Calculated properties

Task: estimate the DFT (PBE) result for Ag$_\text{Pt}$ in Fe$_6$PtPd (P4/mmm, No. 123) (1 out of 4).
Answer: density of states N(E) averaged over approximately E$_F$ ± 0.4 eV 1.072 states/eV per atom, spin polarization near the Fermi level -61.87 %, net magnetic moment of the simulation cell (spin only) 67.32 μ_B and largest on-site spin moment 2.721 μ_B

Q: What does r2SCAN+D4 give for Cd$_\text{In}$ in InGaAlP$_3$ (P3m1, No. 156) (1 in every 4, with +1% equibiaxial strain parallel to (0001) in the ordered crystal's frame)?
A: The substitutional energy is 1.16 eV.

Q: What does DFT (PBEsol) give for Pr$_2$SnGe$_2$ (P4/mbm, No. 127) (remark: doubtful: the run may have ended in a false, metastable or unconverged electronic or spin state)?
A: The net spin moment is 0.92 Bohr magnetons per atom.

Q: What does revPBE give for the (100) facet of CdZn$_2$S$_2$Se (Imm2, No. 44) (slab thickness = 4.0 Å)?
A: The ionisation energy is 5.64 eV.

Q: What does optB88-vdW give for SnGe$_2$Si$_{11}$C$_2$ (Cm, No. 8) (remark: doubtful: it includes the strain energy of another functional's geometry)?
A: The alloy formation enthalpy from the Cm parent compounds Ge$_3$Si$_{11}$C$_2$ and Sn$_3$Si$_{11}$C$_2$ is 25.38 meV per atom.

Task: estimate the HSE06@PBE result for the (100) facet of In$_2$GaP$_3$ (Imm2, No. 44) (slab thickness = 8.1 Å).
Answer: computed energy gap 1.98 eV

Task: estimate the rSCAN result for the (11-20) facet of Föppl-structure lithium peroxide (slab thickness = 7.9 Å).
Answer: computed lowest direct band-gap energy E$_{dir}$ 2.364 eV
Experimentally, bulk LiO (P63/mmc) has an optical gap of 3.0 eV (powder, 295 K, UV/Vis diffuse reflectance).

Q: What does DFT (PBE) give for the (11-20) facet of CdZnSe$_2$ (P3m1, No. 156) (slab thickness = 6.2 Å)?
A: The ionisation energy is 5.83 eV.

Task: estimate the PET-OMAD-S (machine-learned potential) result for Pt$_6$TaGeSi (P-6, No. 174).
Answer: C44 74.02 GPa and highest phonon frequency at q = 0 for the cell used in the calculation 330.4 cm-1

Task: estimate the DFT (PBE) result for the (10-10) facet of Pt$_2$CuAl$_6$ (P-3m1, No. 164) (slab thickness = 10.8 Å).
Answer: density of states N(E) averaged over approximately E$_F$ ± 0.2 eV 0.411 states/eV per atom

Task: estimate the SevenNet-0 (machine-learned potential) result for C$_\text{N}$ (next to 2 Hf and 4 Ti) in HfTiN$_2$ (P4/mmm, No. 123) (1 out of 16).
Answer: substitutional energy 1.22 eV

Task: estimate the DFT (r2SCAN) result for Va$_\text{W}^{0}$ in NbWSe$_4$ (P-6m2, No. 187) (24-atom cell, μ$_i$ = μ$_i$(pure element)) (remark: doubtful: it includes the strain energy of another functional's geometry).
Answer: energy of formation 4.75 eV